PET-OMat-S (machine-learned potential) run on Na3SH [Pm-3m, no. 221] (remark: without LO-TO splitting) finished: highest zone-center phonon = 910 cm-1
r2SCAN meta-GGA run on VRuPt2 [P4/mmm, no. 123] (remark: doubtful; without LO-TO splitting) finished: highest zone-center phonon = 224 cm-1
PET-OMAD-S (machine-learned potential) run on ZnTlAlSe3Te [P1, no. 1] (remark: without LO-TO splitting) finished: highest zone-center phonon = 344 cm-1
GGA-PBEsol run on NaGaAs [C2/m], +3.38% shear strain between [001] and [010] (remark: without LO-TO splitting) finished: highest zone-center phonon = 260 cm-1
r2SCAN meta-GGA run on BaO2 [Immm, no. 71] (remark: without LO-TO splitting) finished: highest zone-center phonon = 870 cm-1 [lab value: BaO2 (I4/mmm): highest zone-centre phonon = 843 cm⁻¹ (powder, Raman)]
GGA-PBEsol run on rock-salt SnTe [Fm-3m], -1.5% uniaxial strain along [001] (remark: without LO-TO splitting) finished: highest zone-center phonon = 49 cm-1 [lab value: unstrained SnTe (rock salt, Fm-3m): zone-centre TO phonon = 3.2 meV, or 25.8 cm⁻¹ (4 K)]
SG4 run on InTaO4 [Cmmm, no. 65] (remark: without LO-TO splitting) finished: highest zone-center phonon = 794 cm-1 [lab value: InTaO4 (P2/c): highest zone-centre phonon = 829 cm⁻¹ (powder, Raman scattering)]
GGA-PBEsol run on HgIn2Se2 [R-3m, no. 166] (remark: doubtful: it relaxed to a cell whose proportions differ from the given one's by over 8%; without LO-TO splitting) finished: highest zone-center phonon = 223 cm-1